Task: estimate the rVV10 result for InSbTe3 (Cm).
Answer: average volume per atom 33.7 Å3/atom

Task: estimate the rVV10 result for HfZrS2Te2 (C2/m, no. 12).
Answer: average volume per atom 27.9 Å3/atom

Q: What does r²SCAN+rVV10 give for ZrSe2 (P63mc)?
A: The average volume per atom is 26.1 Å3/atom.

Task: estimate the PET-OMat-S (machine-learned potential) result for Hf3Co2Cu3 (P-62m).
Answer: average volume per atom 15.4 Å3/atom

Task: estimate the r²SCAN result for FeRuP2 (C2).
Answer: average volume per atom 12.6 Å3/atom

Q: What does r²SCAN give for manganese aluminum silicide (Mn2AlSi) (P4/mmm, no. 123)?
A: The average volume per atom is 11.6 Å3/atom.

Task: estimate the r²SCAN result for Ca2Nb4Ir3Pt (Amm2).
Answer: average volume per atom 20.8 Å3/atom

Q: What does r²SCAN give for CdIn4Sb4S (R3m, no. 160)?
A: The average volume per atom is 33.4 Å3/atom.

Q: What does GGA-PBEsol give for the Nb-Co compound Nb4Co3 (P6/mmm, no. 191)?
A: The average volume per atom is 14.1 Å3/atom.

Task: estimate the MACE-MPA-0 (machine-learned potential) result for the Ti-Ni compound Ti2Ni (Fmmm, no. 69).
Answer: average volume per atom 14.8 Å3/atom
Experimentally, Ti2Ni (Fd-3m) has a volume of 14.94 Å³/atom (diffraction).

Q: What does r²SCAN give for the Sr-Ni-Pd-Sn compound Sr2Ni3Pd3Sn (P1, no. 1)?
A: The average volume per atom is 18.5 Å3/atom.

Q: What does r²SCAN give for the Ca-Mg-La compound CaMgLa2 (P4/mmm, no. 123)?
A: The average volume per atom is 35.8 Å3/atom.

Task: estimate the r²SCAN-L result for the Yb-Pd-Ir compound Yb2Pd3Ir (R-3m, no. 166).
Answer: average volume per atom 18.1 Å3/atom

Task: estimate the GGA-PBEsol result for GeSe (Imm2, no. 44).
Answer: average volume per atom 24.2 Å3/atom
As measured, GeSe (Pnma) has a volume of 22.91 Å³/atom (diffraction).

Task: estimate the GGA-PBEsol result for the Nb-W-Mo compound NbWMo (C2/m, no. 12).
Answer: average volume per atom 16.1 Å3/atom

Q: What does SevenNet-l3i5 (machine-learned potential) give for the La-Co-Zn compound LaCo2Zn5 (Immm, no. 71)?
A: The average volume per atom is 16.6 Å3/atom.

Q: What does r²SCAN give for MgSc4Zr (P4/mmm)?
A: The average volume per atom is 24.1 Å3/atom.

Task: estimate the r²SCAN result for barite-type KBF4.
Answer: average volume per atom 13.4 Å3/atom
As measured, KBF4 (Pnma) has a volume of 13.97 Å³/atom (diffraction).

Q: What does rMS-RPBEl give for TaRhCuNi3 (R3m)?
A: The average volume per atom is 12.1 Å3/atom.

Task: estimate the rev-vdW-DF2 result for platinum palladium sulfide (PtPdS4) (C2/m, no. 12).
Answer: average volume per atom 19.8 Å3/atom

Q: What does MACE-MPA-0 (machine-learned potential) give for Cu2NiAsS4 (I-42m, no. 121)?
A: The average volume per atom is 18.3 Å3/atom.

Task: estimate the HSE result for Sc4SbS2 (Cmcm, no. 63).
Answer: average volume per atom 20.2 Å3/atom

Task: estimate the HSE result for NiPbF6 (R-3).
Answer: average volume per atom 14.4 Å3/atom
Experiment gives it a volume of 13.71 Å³/atom (diffraction).

Task: estimate the HSE result for barium indium tin hydride (BaInSnH) (P3m1, no. 156).
Answer: average volume per atom 26.7 Å3/atom